First-principles data

- corundum-type Mg4Ta2O9 in P-3c1, biaxial ε_∥ = +2.4%, (11-20) plane: MACE-MPA-0 (machine-learned potential) average volume per atom 11.5 Å3/atom; vs expt.: unstrained Mg4Ta2O9 (P-3c1): volume = 10.82 Å³/atom (diffraction)
- tetragonal ScTiCu2 in P4/mmm: PBE+D2 average volume per atom 15.9 Å3/atom
- BiSbSe2Te, atomically thin sheet: DFT-PBEsol computed bandgap 0.77 eV
- monoclinic CsLuS2O8 in C2/m, biaxial ε_∥ = +1.5%, (100) plane: DFT-PBE (remark: doubtful) hole effective mass (harmonic mean over directions) 3.760 mₑ
- monoclinic CrTiCN in Cm, P = 4.5 GPa: DFT-PBEsol cell parameter a 5.038 Å, cell parameter along the b axis 2.977 Å, unit-cell parameter c 5.015 Å, mass density 5.915 g/cm^3, mean NN distance 2.041 Å, minimum distance from C to its nearest neighbors 2.010 Å
- FePI in Pmn21, on the lattice of FeAsI: SevenNet-0 (machine-learned potential) min. optical phonon freq. at Γ (imag. as negative) 83.24 cm^-1
- orthorhombic BaSrRu2O6 in Imm2: SevenNet-0 (machine-learned potential) (remark: without LO-TO splitting) highest-frequency Γ mode without LO–TO splitting 518 cm^-1
- monoclinic Sc2GeHfO7 in Cm: DFT-r2SCAN (remark: doubtful) cell parameter a 6.602 Å
- trigonal ordered Mg0.5Zn0.5O in P3m1, under +4.5% shear between [1-100] and [11-20]: MACE-MPA-0 (machine-learned potential) strain-induced change in total energy 3.390 meV atom⁻¹, tangential stress 1.959 GPa
- triclinic BaPb2As2O8 in P1, biaxial ε_∥ = +1%, (010) plane: DFT-PBEsol computed direct band gap 3.503 eV
- ZnBi in Pbca, +3% biaxial strain in the (001) plane: DFT-PBEsol average volume per atom 27.1 Å3/atom; vs expt.: unstrained ZnBi (P63mc): volume = 33.44 Å³/atom (diffraction)
- trigonal InGa3TeSe3 in P3m1: PBE+D3(BJ) average volume per atom 27.0 Å3/atom